Computed values

magnesium zinc oxide (MgZn2O3) (space group Cm, monoclinic) ((001) biaxial strain, ε = -0.75%) was studied in PBE, where its calculated minimum vertical band gap equals 1.775 eV. Experiment gives MgZn2O3 (alloy, P63mc) a band gap of 3.99 eV (film, optical transmission).
Within PBE+D3(BJ), HfAsI (space group P3m1) is found to have a bulk modulus of 32 GPa.
Within PBEsol, GeSi2 (space group Imma) (at 6 GPa) (remark: doubtful: the gap is so narrow that the bands may be inverted) is found to have a hole effective mass (harmonic mean over directions) of 0.193 m_e.
strontium mercury telluride (SrHgTe2) (space group R-3m, rhombohedral) was studied in PBEsol, where its heat of formation equals -0.74 eV per atom.
Within LDA, a sheet of SnGeSe2 (+1.5% in-plane biaxial strain) is found to have an electron affinity of 4.12 eV.
yttrium orthochromite (YCrO3) (space group R-3c, rhombohedral) was studied in PBE+U, where its magnetization M equals 0.00 μB per atom.
Within mBJ, HgZnPI (space group Pmm2, orthorhombic) ((001) biaxial strain, ε = -1%) is found to have a calculated minimum vertical band gap of 2.046 eV.
magnesium cadmium zinc oxide (Mg3CdZn4O8) (space group Pm, monoclinic) was studied in PBE, where its heat of formation equals -1.81 eV per atom.